Calculated properties

RuPt2Sb2As2Te2 in Pbca, start: HSE06 by G₀W₀@HSE06 -> minimum direct energy gap E_g from HSE06-based G₀W₀ 0.60 eV, minimum direct gap minus fundamental gap (G0W0 on HSE06) 0.28 eV
otavite (CdCO3) in R-3c, start: HSE06 by G₀W₀@HSE06 -> minimum direct energy gap E_g from HSE06-based G₀W₀ 7.08 eV, minimum direct gap minus fundamental gap (G0W0 on HSE06) 0.88 eV
beta-InSe in P6_3/mmc, start: HSE06 by G₀W₀@HSE06 -> minimum direct energy gap E_g from HSE06-based G₀W₀ 1.23 eV, minimum direct gap minus fundamental gap (G0W0 on HSE06) 0.00 eV; vs observed: band gap 1.34 eV (as the energy of the lowest free exciton, at 17 K, by optical absorption, on a single crystal)
K6NiPtH2S4O12Cl4 in Cm, start: HSE06 by G₀W₀@HSE06 -> minimum direct energy gap E_g from HSE06-based G₀W₀ 5.20 eV, minimum direct gap minus fundamental gap (G0W0 on HSE06) 0.11 eV
SnGe6Si in R3m, start: HSE06 by G₀W₀@HSE06 -> minimum direct energy gap E_g from HSE06-based G₀W₀ 0.55 eV, minimum direct gap minus fundamental gap (G0W0 on HSE06) 0.00 eV
Ta2SiTe4 in P-1, start: HSE06 by G₀W₀@HSE06 -> minimum direct energy gap E_g from HSE06-based G₀W₀ 0.73 eV, minimum direct gap minus fundamental gap (G0W0 on HSE06) 0.43 eV
Zn3(BO3)2 in R3c, start: HSE06 by G₀W₀@HSE06 -> minimum direct energy gap E_g from HSE06-based G₀W₀ 6.08 eV, minimum direct gap minus fundamental gap (G0W0 on HSE06) 0.00 eV
ThAgAsO in P4/nmm, start: HSE06 by G₀W₀@HSE06 -> minimum direct energy gap E_g from HSE06-based G₀W₀ 0.88 eV, minimum direct gap minus fundamental gap (G0W0 on HSE06) 0.32 eV
indium gallium nitride (In3GaN4) in I-42m, start: HSE06 by G₀W₀@HSE06 -> minimum direct energy gap E_g from HSE06-based G₀W₀ 1.36 eV, minimum direct gap minus fundamental gap (G0W0 on HSE06) 0.00 eV
Zn8In3Ga5O20 in R3m, start: HSE06 by G₀W₀@HSE06 -> minimum direct energy gap E_g from HSE06-based G₀W₀ 3.98 eV, minimum direct gap minus fundamental gap (G0W0 on HSE06) 0.01 eV
zirconium titanium selenide (ZrTiSe4) in P2/m, start: HSE06 by G₀W₀@HSE06 -> minimum direct energy gap E_g from HSE06-based G₀W₀ 0.89 eV, minimum direct gap minus fundamental gap (G0W0 on HSE06) 0.20 eV
NaCl-type PmN, start: HSE06 by G₀W₀@HSE06 (remark: 4f levels left out) -> minimum direct energy gap E_g from HSE06-based G₀W₀ 1.05 eV, minimum direct gap minus fundamental gap (G0W0 on HSE06) 0.16 eV
indium iridium oxide (In15IrO24) in R-3, start: HSE06 by G₀W₀@HSE06 -> minimum direct energy gap E_g from HSE06-based G₀W₀ 1.67 eV, minimum direct gap minus fundamental gap (G0W0 on HSE06) 0.00 eV
In2SbAs in I-42d, start: HSE06 by G₀W₀@HSE06 -> minimum direct energy gap E_g from HSE06-based G₀W₀ 0.33 eV, minimum direct gap minus fundamental gap (G0W0 on HSE06) 0.00 eV; vs observed: InAs0.50Sb0.50 (alloy, zinc blende, F-43m): band gap 0.11 eV (film, 5 K, magneto-infrared transmission)